Computed values

| Crystal | Symmetry | System | Functional | Remark | Top optical phonon [cm⁻¹] | experimental value |
|---|---|---|---|---|---|---|
| rorisite (CaFCl) | - | - | DFT (PBE) | without LO-TO splitting | 328 | - |
| tetragonal MnFeCo3Ni3 | P-4m2 | - | MEAM (force field) | without LO-TO splitting | 293 | - |
| GeSb2Se4 | - | sheet | DFT (PBEsol) | without LO-TO splitting | 220 | - |
| orthorhombic In3Ga2N3As2 | Imm2 | - | PET-OMat-S (machine-learned potential) | without LO-TO splitting | 481 | - |
| B1 PbS | - | [001], [110] shear strain component = +2.4% | PET-MAD-S 1.6 (machine-learned potential) | without LO-TO splitting | 78 | unstrained PbS (Fm-3m): highest zone-centre phonon = 65 cm⁻¹ (at 300 K) |
| cubic BaSnO3 | Pm-3m | lattice parameters set to SrSnO3 values | DFT (PBE) | without LO-TO splitting | 624 | BaSnO3 (cubic perovskite, Pm-3m): highest zone-centre phonon = 723 cm⁻¹ (single crystal, LO3 mode, flux-grown, far-IR spectroscopy) |
| Zn3S2Te | I-4m2 | -4.5% biaxial strain in the (001) plane | DFT (PBE) | without LO-TO splitting | 314 | - |
| hexagonal La2O2S | - | (11-20) in-plane biaxial strain of -1.2% | optB88-vdW | doubtful: the differences between the cells may be largely numerical noise or rounding; without LO-TO splitting | 412 | - |